DFT results

When AlPb3 (Pm-3m) is calculated with PBEsol, the ρ is 9.763 g/cc, the mean nearest-neighbour distance is 3.391 Å, the unit cell dimension a is 4.796 Å, the avg. distance from Pb to its 12 NNs is 3.391 Å and the avg. distance from Al to its 12 NNs is 3.391 Å.

When ordered WTe1.5Se0.5 (Cm) is calculated with r2SCAN+rVV10, the ρ is 9.368 g/cc, the mean nearest-neighbour distance is 2.628 Å, the unit cell dimension a is 28.71 Å, the cell length b is 3.477 Å, the lattice constant c is 6.018 Å and the interaxial angle β in the conventional cell is 101.8 degrees.

When Ca2BN2Br (R-3m) is measured, a = 3.869 Å. We ran r2SCAN on Ca2BN2Br (R-3m) and found that its ρ is 2.957 g/cc, its mean nearest-neighbour distance is 1.980 Å, its unit cell dimension a is 3.866 Å, its lattice constant c is 25.88 Å and its mean Br-site bond distance (CN = 6) is 3.122 Å.

We ran r2SCAN on CaPtGeH (P4/nmm) and found that its ρ is 7.812 g/cc, its mean nearest-neighbour distance is 2.423 Å, its unit cell dimension a is 4.124 Å, its lattice constant c is 7.720 Å and its mean Pt-site bond distance (CN = 4) is 2.507 Å.